First-principles data

Calculations on a sheet of As4P3Br3 with DFT (PBE) yield a lattice parameter a of 3.651 Å, a lattice parameter b of 24.72 Å and a thickness between the outermost atoms of 4.251 Å. With DFT (PBE), we obtain for LuYO3 in P3m1 a lattice parameter a of 3.637 Å and a cell length c of 17.59 Å. With DFT (PBE), we obtain for Ga4In2PSb5 in Pm a lattice parameter a of 7.652 Å, a lattice parameter b of 4.409 Å and a cell length c of 10.83 Å. Calculations on AlGa2Sb3 in P3m1 with DFT (PBE) yield a lattice parameter a of 4.382 Å and a cell length c of 21.68 Å. With DFT (PBE), we obtain for ordered GaAs0.5Sb0.5 in P3m1 a lattice parameter a of 4.227 Å and a cell length c of 6.966 Å. With DFT (PBEsol), we obtain for substitutional Co on the Pt site (site 3 of 4) in Pt4MoNbSi6 in Pm (substitution level 1/8) a lattice parameter a of 5.438 Å, a lattice parameter b of 3.505 Å, a cell length c of 9.180 Å, a mean dopant-site bond length (CN = 5) of 2.349 Å and a ΔV_atom/V_atom of -1.428 %. With DFT (PBEsol), we obtain for ordered Ga0.5Al0.5N in P3m1 a lattice parameter a of 3.147 Å and a cell length c of 5.096 Å. Calculations on Al2HgSe4 in C2 (ε_biaxial = +3%, strain plane (110)) with DFT (PBEsol) yield a lattice parameter a of 7.969 Å, a lattice parameter b of 11.11 Å and a cell length c of 5.764 Å. With DFT (PBEsol), we obtain for substitutional Ga on the Cd site (site 2 of 2) in Zn2CdS3 in P3m1 (substitution level 1/6) a lattice parameter a of 3.871 Å and a ΔV_atom/V_atom of -0.087 %. With DFT (PBEsol), we obtain for ordered Ge0.25Si0.75 in P3m1 a lattice parameter a of 3.871 Å, a cell length c of 6.395 Å, a density of 3.140 g/cc, an average nearest-neighbor distance of 2.371 Å and a closest contact distance among atoms other than hydrogen of 2.365 Å. In the lab, H2FeSO5 (C2/c) shows a = 7.086, b = 7.55 Å (295 K, synchrotron powder X-ray diffraction, on the paper's own axes). With DFT (PBEsol), we obtain for kieserite-type H2FeSO5 (remark: not the ground state) a lattice parameter a of 6.800 Å, a lattice parameter b of 7.799 Å and a cell length c of 7.581 Å. With r2SCAN meta-GGA, we obtain for C substituting for N (site 1 of 2) in Ga5N2P2As in Cm (1 in 6) a lattice parameter a of 6.231 Å, a lattice parameter b of 3.598 Å, a cell length c of 15.28 Å, a mean dopant-site bond length (CN = 4) of 2.068 Å and a ΔV_atom/V_atom of -0.270 %. Calculations on ordered Ta0.5Nb0.5P in Pc with DFT (PBEsol) yield a lattice parameter a of 4.688 Å, a lattice parameter b of 4.688 Å, a cell length c of 6.111 Å, a density of 8.992 g/cc, an average nearest-neighbor distance of 2.513 Å and a conventional unit-cell parameter β of 112.6 degrees. Calculations on ZnO in P42/mnm (ε_biaxial = +3%, strain plane (001)) with DFT (PBEsol) yield a lattice parameter a of 5.693 Å and a cell length c of 3.136 Å. With DFT (PBE), we obtain for substitutional Sn on the Ga site in ordered In0.75Ga0.25As in P-43m (substitution level 1/4) a lattice parameter a of 6.124 Å, a mean dopant-site bond length (CN = 4) of 2.713 Å and a ΔV_atom/V_atom of 2.171 %. Calculations on In2Al2AsSb3 in Pmm2 with DFT (PBEsol) yield a lattice parameter a of 4.391 Å, a lattice parameter b of 4.419 Å and a cell length c of 12.43 Å. With DFT (PBEsol), we obtain for substitutional Zn on the Li site (site 2 of 2) in FeCuLi4Cl8 in C2/m (substitution level 1/8) a lattice parameter a of 11.25 Å, a lattice parameter b of 4.999 Å, a cell length c of 10.33 Å, a mean dopant-site bond length (CN = 6) of 2.448 Å and a ΔV_atom/V_atom of 0.629 %. With DFT (PBEsol), we obtain for ordered Mg0.5Cd0.25Zn0.25O in Pm a lattice parameter a of 5.320 Å, a lattice parameter b of 3.329 Å, a cell length c of 5.816 Å, a density of 4.682 g/cc, an average nearest-neighbor distance of 1.990 Å and a conventional unit-cell parameter β of 90.42 degrees. Calculations on a two-dimensional structure of ordered W0.5Mo0.5Te2 with DFT (PBE) yield a lattice parameter a of 3.487 Å, a lattice parameter b of 6.339 Å and a thickness between the outermost atoms of 4.165 Å. With DFT (PBEsol), we obtain for substitutional Pd on the Pt site in orthorhombic PtSi in Pnma (6.25% Pd doping, -2% biaxial strain in the (001) plane) a lattice parameter a of 5.473 Å, a lattice parameter b of 3.535 Å, a cell length c of 6.036 Å, a mean dopant-site bond length (CN = 10) of 2.640 Å and a ΔV_atom/V_atom of 0.036 %. Calculations on Si6ON7 in P1 (far pair) with DFT (PBE) yield a lattice parameter a of 5.695 Å, a lattice parameter b of 7.880 Å, a cell length c of 7.835 Å and a minimum O–O separation of 4.062 Å. Experimentally, HfN (Fm-3m) has a = 4.524 Å (B1 (NaCl)) and a density of 13.84 g/cm³ (cubic, theoretical). Calculations on rock-salt HfN in Fm-3m with DFT (PBE) yield a lattice parameter a of 4.535 Å, a density of 13.71 g/cc, an average nearest-neighbor distance of 2.267 Å and an average nearest-neighbor distance around N (CN = 6) of 2.267 Å. With DFT (PBE), we obtain for AlZn2CuSe4 in I-42m a lattice parameter a of 5.698 Å and a cell length c of 11.31 Å. With r2SCAN meta-GGA, we obtain for Ga3In3As5Sb in P3m1 a lattice parameter a of 4.215 Å and a cell length c of 20.80 Å. When LiInTe2 (I-42d) is measured, a = 6.419, c = 12.486 Å (tetragonal). Calculations on chalcopyrite LiInTe2 in I-42d with r2SCAN meta-GGA yield a lattice parameter a of 6.495 Å and a cell length c of 12.67 Å. With DFT (PBE), we obtain for substitutional Ti on the Zr site in PtZrSi in Pnma (Ti doping level: 12.5%) a lattice parameter a of 6.622 Å, a lattice parameter b of 3.913 Å, a cell length c of 7.579 Å, a mean dopant-site bond length (CN = 15) of 3.038 Å and a ΔV_atom/V_atom of -1.095 %. With DFT (PBE), we obtain for ordered Mg0.5Zn0.5SiN2 in Pc a lattice parameter a of 5.048 Å, a lattice parameter b of 6.400 Å and a cell length c of 5.301 Å. With DFT (PBEsol), we obtain for substitutional Cd on the Ga site in ZnGaInO4 in R3m (substitution level 1/4) a lattice parameter a of 3.363 Å, a cell length c of 25.85 Å, a mean dopant-site bond length (CN = 5) of 2.140 Å and a ΔV_atom/V_atom of 2.950 %. With r2SCAN meta-GGA, we obtain for B substituting for C (site 1 of 2) in Si3CGe2 in Cm (1 in 6) a lattice parameter a of 13.72 Å, a lattice parameter b of 3.567 Å, a cell length c of 8.692 Å, a mean dopant-site bond length (CN = 4) of 2.052 Å and a ΔV_atom/V_atom of 0.706 %. With r2SCAN meta-GGA, we obtain for substitutional Si on the P site (site 5 of 6) in GaIn2P3 in P3m1 (Si doping level: 4.17%) a lattice parameter a of 4.071 Å, a cell length c of 20.05 Å, a mean dopant-site bond length (CN = 4) of 2.471 Å and a ΔV_atom/V_atom of 0.255 %. With DFT (PBE), we obtain for substitutional Pb on the In site (next to 6 In and 6 Sc) in InTaScC in P-6m2 (Pb doping level: 12.5%) a lattice parameter a of 3.241 Å, a cell length c of 14.79 Å, a mean dopant-site bond length (CN = 12) of 3.218 Å and a ΔV_atom/V_atom of 0.170 %. With r2SCAN meta-GGA, we obtain for AlInO3 in R3c a lattice parameter a of 5.145 Å, a cell length c of 13.32 Å, a density of 6.193 g/cc, an average nearest-neighbor distance of 1.930 Å and a shortest interatomic distance d_min of 1.887 Å.